As1 Bi3 Ga4 (I-42m, No. 121) was studied in SevenNet-0 (machine-learned potential) (remark: without LO-TO splitting), where its top zone-centre optical mode equals 187 cm^-1.

Co4Ga3Ge (P4/mmm) was studied in HSE06 hybrid DFT, where its magnetic moment equals 0.42 μB/atom.

Measurements on unstrained ZnSnF6 (R-3) find a volume of 13.55 Å³/atom (diffraction). Within DFT (PBEsol), zinc hexafluorostannate (R-3, No. 148) ((0001)-plane biaxial strain: -1.5%) is found to have an atomic volume of 13.4 A^3/atom.

Within DFT (PBEsol), Ag2 B1 Ga1 S1 Se3 (P1, No. 1) is found to have an atomic volume of 20.4 A^3/atom.